Simulation summary

We ran LDA on CsO₃Cl [Pmn2₁, orthorhombic] (+4.5% (100) biaxial strain, out-of-plane dimension fixed) and found that its electron effective mass is 1.41 m0.

When Nd2CuO4 [I4/mmm] (+1.5% uniaxial strain along [001]) is calculated with LDA, the volume per atom is 12.4 Å3/atom. When unstrained Nd2CuO4 (I4/mmm) is measured, the volume is 13.45 Å³/atom (20 K, diffraction).